With HSE06, we obtain for a (001)-oriented rock-salt lithium chloride surface (thickness t = 15.4 Å) a calculated direct band gap of 7.100 eV. Experimentally, bulk LiCl (NaCl structure, Fm-3m) has a band gap of 9.4 eV.

Calculations on a (001)-oriented rock-salt scandium nitride surface [Fm-3m] (thickness t = 20.3 Å) with HSE03 yield a calculated direct band gap of 0.715 eV. When bulk ScN (rock-salt, Fm-3m) is measured, the smallest direct gap is 2.1 eV.

Calculations on a (100)-oriented ordered PbS<sub>0.8</sub>Se<sub>0.2</sub> surface [I4/mmm] (thickness t = 4.2 Å) with LDA yield a calculated direct band gap of 1.750 eV.

With PBE+D3(BJ), we obtain for a two-dimensional structure of Bi<sub>2</sub>Te<sub>2</sub>S [R-3m] (2 ML) a calculated direct band gap of 0.633 eV. Experimentally, bulk Bi2Te2S (R-3m) has a band gap of 0.22 eV (polycrystal, from the Seebeck coefficient against temperature).